Task: estimate the r2SCAN meta-GGA result for BaMg₂Sb₂ (space group P-3m1, #164).
Answer: magnetic moment per atom 0.00 μB/atom

Task: estimate the r2SCAN+U result for Rb₂VO(P₂O₇) (space group Pnma, #62) (remark: the magnetic order is undecided).
Answer: largest atom-resolved magnetic moment 0.71 μB and saturation magnetization 0.05 T

Q: What does r2SCAN+rVV10 give for scheelite-type AgReO₄?
A: The magnetic moment per atom is 0.00 μB/atom.

Q: What does r2SCAN meta-GGA give for LaFeSiH (space group P4/nmm, #129)?
A: The formation enthalpy is -0.60 eV/atom.

Q: What does HSE06 hybrid DFT give for AgAuBr₄ (space group I4/mcm, #140)?
A: The calculated Eg^dir is 1.49 eV.

Q: What does r2SCAN meta-GGA give for TaV₃P₄ (space group P-3m1, #164)?
A: The magnetic moment per atom is 0.00 μB/atom.

Q: What does r2SCAN meta-GGA give for NaCa₂YPb₂ (space group P-4m2, #115)?
A: The magnetic moment per atom is 0.00 μB/atom.

Q: What does r2SCAN+rVV10 give for CsPbAs (space group P3m1, #156)?
A: The formation enthalpy is -0.47 eV/atom.

Q: What does r2SCAN+rVV10 give for NaMnCd₃P₃ (space group Pm, #6)?
A: The largest atom-resolved magnetic moment is 3.99 μB, the saturation magnetization is 0.00 T and the energy of the lowest non-ferromagnetic order relative to the ferromagnetic state is -250 meV per magnetic atom.

Q: What does DFT (PBE) give for Li₃Al (space group Fm-3m, #225)?
A: The magnetic moment per atom is 0.00 μB/atom.

Task: estimate the r2SCAN meta-GGA result for ThNb₄C₅ (space group C2/m, #12).
Answer: magnetic moment per atom 0.00 μB/atom

Task: estimate the r2SCAN+rVV10 result for B6O (space group R-3m).
Answer: compression modulus 238 GPa
When it is measured, the bulk modulus is 243 GPa (polycrystal, 99% dense, pulse-echo ultrasound).

Q: What does r2SCAN meta-GGA give for Mn₄Ni₄SnAs₃ (space group P-43m, #215)?
A: The formation enthalpy is -0.35 eV/atom.

Task: estimate the r2SCAN+rVV10 result for Li₄Eu₃GeAs₂ (space group R-3m, #166).
Answer: calculated band gap Eg 0.00 eV

Task: estimate the r2SCAN meta-GGA result for CaMoF₃ (space group Pm-3m, #221).
Answer: cell volume per atom 16.9 Å³/atom

Q: What does r2SCAN meta-GGA give for MnFe₂CoB₄ (space group Pm, #6)?
A: The formation enthalpy is -0.29 eV/atom.

Task: estimate the r2SCAN+U result for Li2Co3O5 (space group P-1) (remark: the magnetic order is undecided).
Answer: largest atom-resolved magnetic moment 0.92 μB, saturation magnetization 0.14 T and energy of the lowest non-ferromagnetic order relative to the ferromagnetic state 0.0 meV per magnetic atom

Task: estimate the r2SCAN+U result for BaSrCo₂O₅ (space group P4/mmm, #123).
Answer: calculated band gap Eg 0.52 eV

Task: estimate the r2SCAN+U+rVV10 result for LiMnRuBr₆ (space group P-1, #2).
Answer: magnetic moment per atom 0.00 μB/atom

Task: estimate the r2SCAN+rVV10 result for Sr(OH)₂·2H₂O (space group Cm, #8).
Answer: crystal density 2.36 g/cc, formation energy with respect to competing phases 92 meV per atom and cohesive energy Ec 3.91 eV/atom

Task: estimate the r2SCAN meta-GGA result for wolframite-type MnReO₄ (remark: the magnetic order is undecided).
Answer: largest atom-resolved magnetic moment 3.99 μB, saturation magnetization 0.70 T and energy of the lowest non-ferromagnetic order relative to the ferromagnetic state -5 meV per magnetic atom

Q: What does r2SCAN meta-GGA give for LiRhTiO4 (space group Pmn21) (no spin)?
A: The cell volume per atom is 10.3 Å³/atom.

Task: estimate the r2SCAN+U result for Li7Mn3O3F7 (space group P4/mmm).
Answer: crystal density 3.52 g/cc and formation energy with respect to competing phases 42 meV per atom

Q: What does r2SCAN meta-GGA give for LiCrS₂ (space group Fd-3m, #227)?
A: The calculated band gap Eg is 1.59 eV.